First-principles data

RPA@r2SCAN run on SiS2 in P63/mmc, hexagonal finished: energy relative to the I4/mcm structure = 575.4 meV/atom
M06-SX run on tetradymite (Bi2Te2S) finished: calculated band gap = 0.83 eV [measured: band gap = 0.22 eV (polycrystal, from the Seebeck coefficient against temperature)]